First-principles data

LaZn2 (No. 191) was studied in PET-OMat-S (machine-learned potential), where its volume equals 23.2 Å³/atom. Measurements on LaZn2 (Imma) find a volume of 23.00 Å³/atom (diffraction).
Within r2SCAN meta-GGA, Cs2KInI6 (No. 225) is found to have a volume of 48.8 Å³/atom.
Within PET-OMat-S (machine-learned potential), ordered Cd0.6Zn0.4S0.8Se0.2 (No. 160) is found to have a volume of 24.4 Å³/atom.
Ge2SbGaTe5 (No. 156) was studied in rev-vdW-DF2, where its volume equals 28.3 Å³/atom.
Within GGA-PBEsol, Co3Cu4Pt (No. 156) is found to have a volume of 11.7 Å³/atom.
FeCoPt (No. 44) was studied in GGA-PBEsol, where its volume equals 12.4 Å³/atom.
simple cubic Si (at 10 GPa) was studied in SCC-DFTB (tight binding), where its volume equals 15.9 Å³/atom. As measured, Si (Fd-3m) at ambient pressure has a volume of 20.02 Å³/atom (diffraction).
Ru5Co (No. 164) was studied in WC, where its volume equals 13.0 Å³/atom.
Within PBE+U, CoCr2O5 (No. 4) is found to have a volume of 11.7 Å³/atom.
rock-salt CsF (Fm-3m) (+2% biaxial strain in the (001) plane) was studied in MACE-MPA-0 (machine-learned potential), where its volume equals 29.0 Å³/atom. When unstrained CsF (Fm-3m) is measured, the volume is 27.11 Å³/atom (diffraction).
Au3Cd (No. 221) (at 12 GPa) was studied in GGA-PBE, where its volume equals 17.2 Å³/atom. Experimentally, Au3Cd (P4/mmm) at ambient pressure has a volume of 17.46 Å³/atom (diffraction).
Within PBE+D3(BJ), ZrTe2 (No. 164) (+1.5% biaxial strain in the (0001) plane) is found to have a volume of 29.0 Å³/atom.